According to PBE+U, Cr2Mn2O7 (Fdd2) has a magnetic moment per atom of 1.09 μB/atom. At the PBE level, TaZrSiGe (Pmmm) shows a formation energy from the elements of -0.34 eV atom⁻¹. At the PBE level, Sn2CuAgNi4 (R-3m) (+1.6% biaxial strain in the (0001) plane) shows a V/N of 14.5 Å³/atom. According to r2SCAN+rVV10, ordered W0.5Mo0.5STe (P-6m2) has a lowest zone-center optical phonon frequency (negative if imaginary) of 29.03 cm^-1. At the PET-MAD-S 1.6 (machine-learned potential) level, chalcopyrite copper aluminium disulphide shows a V/N of 18.4 Å³/atom. Experimentally, it has a volume of 18.38 Å³/atom (diffraction). At the PBEsol level, MoTaS3Te (P3m1) (remark: doubtful: it includes the strain energy of another functional's geometry) shows a formation energy from the elements of -0.79 eV atom⁻¹. According to PBE+D3(BJ), 1T-HfS2 (P-3m1) (+0.8% biaxial strain in the (0001) plane) has a static dielectric constant κ of 30.1. Experiment gives unstrained HfS2 (CdI2 type, P-3m1) a static permittivity of 20.5 (in the basal plane, 298 K, from oscillator fit to reflectance, infrared reflectance). At the PBE level, NiAgPBr (R3m) (at 4.5 GPa) shows a calculated Eg of 0.00 eV. According to PBE+U, RbNiMo2O8 (P-3m1) has a formation energy from the elements of -1.86 eV atom⁻¹. According to r²SCAN, ordered YIn0.5Ga0.5O3 (R3) has a V/N of 12.8 Å³/atom. According to rev-vdW-DF2, Al6N5P (Cm) (remark: doubtful) has a hole conductivity effective mass (directional harmonic mean) of 0.414 mₑ. According to MACE-MPA-0 (machine-learned potential), YAl3O6 (C2/m) (remark: without LO-TO splitting) has a highest-frequency Γ mode without LO–TO splitting of 843 cm^-1. According to r²SCAN, Mg2GeZnS4 (P4mm) (+4.5% shear strain between [100] and [001]) has a shear stress τ of 1.997 GPa. According to PBE, 4H-carborundum (-1% biaxial strain in the (11-20) plane) has a calculated Eg^dir of 3.334 eV. In experiments on unstrained SiC (cubic, F-43m), the smallest direct gap is 6.0 eV (300 K). According to PBEsol, PbSbS2Br (C2/m) (-1% uniaxial strain along [100]) has a lattice parameter a of 13.56 Å, a cell length b of 3.990 Å, a unit-cell parameter c of 10.16 Å, a density of 5.718 g/cc, a mean nearest-neighbour (NN) spacing of 2.718 Å and a shortest Pb nearest-neighbour distance of 2.891 Å. At the PBE level, Ta2LaCeTe2 (P4mm) shows a D(E) averaged from about 0.2 eV below to about 0.2 eV above EF of 1.586 states/eV per atom. According to PET-OMat-S (machine-learned potential), a 2D form of copper difluoride (+1.2% biaxial strain in its plane) has an energy difference ΔE with respect to the unstrained lattice of 1.049 meV atom⁻¹ and an average in-plane stress (tensile positive) of 0.436 N/m. According to r²SCAN, LiAsO2 (P4mm) has a hole conductivity effective mass (directional harmonic mean) of 1.255 mₑ. According to SevenNet-l3i5 (machine-learned potential), NiPtSi (P63/mmc) has a V/N of 12.8 Å³/atom. According to LDA, a 2D form of germanium(II) sulfide has an average electron effective mass of 0.40 mₑ. At the PBE level, Nb2LuLaO8 (C2) shows a calculated Eg^dir of 3.778 eV. At the PBEsol level, a 2D form of TiSTe shows a workfunction of 5.10 eV. According to WC, TiHfMoSi6 (P2) has a formation energy from the elements of -0.59 eV atom⁻¹. At the r²SCAN level, rock-salt cobaltous oxide (on the lattice of FeO) shows a D(E) averaged from about 0.2 eV below to about 0.2 eV above EF of 1.889 states/eV per atom, an avg. Fermi velocity vF of 0.851 10⁵ m/s, a spin polarization around the Fermi energy of -99.95 % and a largest single-site spin moment (m_max) of 2.645 μB. Measurements on unstrained CoO (rock salt, Fm-3m) find an ordered moment of 3.8 μB (for Co). At the HSE06@PBE level, scheelite-type sodium rhenate(VII) shows a calculated Eg of 5.44 eV. According to PBE+U, Ni7Gd3B2 (P63/mmc) has a largest single-site spin moment (m_max) of 6.940 μB. At the rigid-ion Morse (force field) level, rutile-type zirconium(IV) oxide shows a bulk elastic modulus of 264 GPa. In the lab, ZrO2 (phase not stated) shows a bulk modulus of 212 GPa. According to MACE-MPA-0 (machine-learned potential), TiGe2O6 (C222) has a V/N of 18.0 Å³/atom. According to PET-MAD-S 1.6+D3(BJ) (machine-learned potential), ordered Sc0.75Al0.25N (R-3m) (-2.4% uniaxial strain along [0001]) has a V/N of 10.2 Å³/atom. At the PET-MAD-S 1.6 (machine-learned potential) level, AuScC (P63mc) (remark: without LO-TO splitting) shows a highest-frequency Γ mode without LO–TO splitting of 461 cm^-1. At the PBEsol level, ScAgSn2O6 (I-42m) shows a formation energy from the elements of -1.73 eV atom⁻¹. According to r²SCAN, In2CN (R-3m) has a D(E) averaged from about 0.2 eV below to about 0.2 eV above EF of 0.410 states/eV per atom and an avg. Fermi velocity vF of 5.115 10⁵ m/s.